| compound | symmetry | case | experiment | theory | remark | result |
|---|---|---|---|---|---|---|
| BiCdTl3 | P21/m | - | - | AM05 | doubtful | density of states within about 0.2 eV of the Fermi level 0.379 states/eV per atom |
| Au4InSb3 | Cmmm | +1.5% biaxial strain in the (010) plane, other dimensions held | - | BEEF-vdW | - | density of states within about 0.2 eV of the Fermi level 0.508 states/eV per atom; energy relative to the unstrained cell 4.860 meV/atom; mean in-plane stress, positive in tension 2.021 GPa |
| MgGa | C2/m | +0.8% uniaxial strain along [001] | - | r2SCAN | doubtful: the cells may differ in a second way, such as a distortion that only some of them made, so their differences needn't come from the stated change | density of states within about 0.2 eV of the Fermi level 0.342 states/eV per atom; mean Fermi velocity 10.88 10⁵ m/s; energy relative to the unstrained cell -0.118 meV/atom; uniaxial stress, positive in tension 0.048 GPa |
| Cu2NiEu | R3m | - | - | HSE06 | - | density of states within about 0.2 eV of the Fermi level 0.299 states/eV per atom; spin polarisation near the Fermi level 10.88 %; largest spin moment on one atom 6.714 μB |
| Nb5S2 | I4/mmm | - | - | LDA | doubtful | density of states within about 0.2 eV of the Fermi level 0.689 states/eV per atom |
| In2IrBa | Cmcm | - | - | WC | - | density of states within about 0.2 eV of the Fermi level 0.527 states/eV per atom |
| boron monoselenide | P63/mmc | - | - | LAK | - | density of states within about 0.2 eV of the Fermi level 0.167 states/eV per atom; mean Fermi velocity 11.24 10⁵ m/s |
| AlZnHf2 | P4/mmm | - | - | LDA | - | density of states within about 0.2 eV of the Fermi level 0.745 states/eV per atom; mean Fermi velocity 3.819 10⁵ m/s; energy relative to the Pmmm structure -8.66 meV/atom |
| vanadium aluminum carbide | R3m | - | - | SCAN | - | density of states within about 0.2 eV of the Fermi level 0.525 states/eV per atom; mean Fermi velocity 3.353 10⁵ m/s |
| Ge3Si2C | Cm | 12 GPa | - | SCAN | - | density of states within about 0.2 eV of the Fermi level 0.077 states/eV per atom |
| Ni3BaSi | P4/nmm | - | - | r2SCAN+rVV10 | - | density of states within about 0.2 eV of the Fermi level 0.703 states/eV per atom |
| MgNbFe2 | Fm-3m | - | - | LDA | - | density of states within about 0.2 eV of the Fermi level 1.073 states/eV per atom; mean Fermi velocity 2.369 10⁵ m/s; spin polarisation near the Fermi level -45.10 %; largest spin moment on one atom 0.322 μB |
| SnSi2 | Fm-3m | - | - | r2SCAN+SOC | - | density of states within about 0.2 eV of the Fermi level 0.534 states/eV per atom; mean Fermi velocity 12.04 10⁵ m/s |
| AlCuNi | Imma | 4.5 GPa | - | PBEsol | - | density of states within about 0.2 eV of the Fermi level 0.490 states/eV per atom |
| TiCuNS | R-3m | 16 GPa | - | PBEsol | - | density of states within about 0.2 eV of the Fermi level 0.102 states/eV per atom |
| AlB2-type magnesium diboride | - | - | - | r2SCAN | - | density of states within about 0.2 eV of the Fermi level 0.218 states/eV per atom; mean Fermi velocity 8.812 10⁵ m/s |
| Ti2CrCoPt2Al2 | Pmmm | - | - | PBEsol | - | density of states within about 0.2 eV of the Fermi level 0.453 states/eV per atom; spin polarisation near the Fermi level 13.76 %; largest spin moment on one atom 0.731 μB |
| TiMo3W2PtCu | Pm | - | - | HSE06 | - | density of states within about 0.2 eV of the Fermi level 0.646 states/eV per atom |
| SnMn3 | P63/mmc | 4 GPa | SnMn3 (P63/mmc) at ambient pressure: ordered moment = 3 μB (for Mn, by neutron diffraction) | r2SCAN | - | density of states within about 0.2 eV of the Fermi level 0.733 states/eV per atom; spin polarisation near the Fermi level -44.88 %; largest spin moment on one atom 3.703 μB |
| LiYbCd | P-6m2 | - | - | r2SCAN-L | - | density of states within about 0.2 eV of the Fermi level 0.718 states/eV per atom |
| GaNiZr4N2 | P-6m2 | constrained to the Ti4NiGaN2 lattice | - | rSCAN | - | density of states within about 0.2 eV of the Fermi level 0.554 states/eV per atom |
| TiPd3 | Pmmn | -1.5% biaxial strain in the (001) plane | - | r2SCAN | doubtful: the average over energy may be far from the value at the Fermi level itself, and can even change the other way | density of states within about 0.2 eV of the Fermi level 0.463 states/eV per atom |
| Pd2PtCo5 | Cmmm | - | - | r2SCAN | - | density of states within about 0.2 eV of the Fermi level 0.665 states/eV per atom; spin polarisation near the Fermi level -62.02 %; largest spin moment on one atom 2.118 μB |
| IrCo2RuSi4 | Pmmm | at 15 GPa | - | MVS | - | density of states within about 0.2 eV of the Fermi level 0.446 states/eV per atom |
| L12 Fe3Ga | Pm-3m | +1% uniaxial strain along [110] | unstrained Fe3Ga (Fm-3m): ordered moment = 1.5 μB (for Fe, 298 K, site A) | HSE06 | - | density of states within about 0.2 eV of the Fermi level 0.415 states/eV per atom; spin polarisation near the Fermi level -38.90 %; largest spin moment on one atom 2.888 μB |
| Lu3O | P63/mcm | +1.6% (10-10) biaxial strain | - | PBEsol | - | density of states within about 0.2 eV of the Fermi level 0.915 states/eV per atom; energy relative to the unstrained cell 4.718 meV/atom; mean in-plane stress, positive in tension 2.282 GPa |
| AsTe | Fm-3m | +3.6% shear deformation between [001] and [110] | - | PBEsol | - | density of states within about 0.2 eV of the Fermi level 0.499 states/eV per atom; mean Fermi velocity 15.64 10⁵ m/s |
| Ga3AuCa | I4mm | - | - | LDA | - | density of states within about 0.2 eV of the Fermi level 0.353 states/eV per atom |
| Hf6NO | R-3 | 6 GPa | - | optB88-vdW | - | density of states within about 0.2 eV of the Fermi level 0.519 states/eV per atom |
| BaMgAgGa | R3m | +3.6% uniaxial strain along [0001] | - | HSE06 | - | density of states within about 0.2 eV of the Fermi level 0.507 states/eV per atom; mean Fermi velocity 4.459 10⁵ m/s |
| NiIr2Si2 | P3m1 | - | - | GAM | - | density of states within about 0.2 eV of the Fermi level 0.752 states/eV per atom |
| Ru2MoNb3 | P4/mmm | -0.75% uniaxial deformation along [001] | - | MS0 | doubtful: the k-mesh, or the interpolation on it, may be too coarse | density of states within about 0.2 eV of the Fermi level 0.702 states/eV per atom |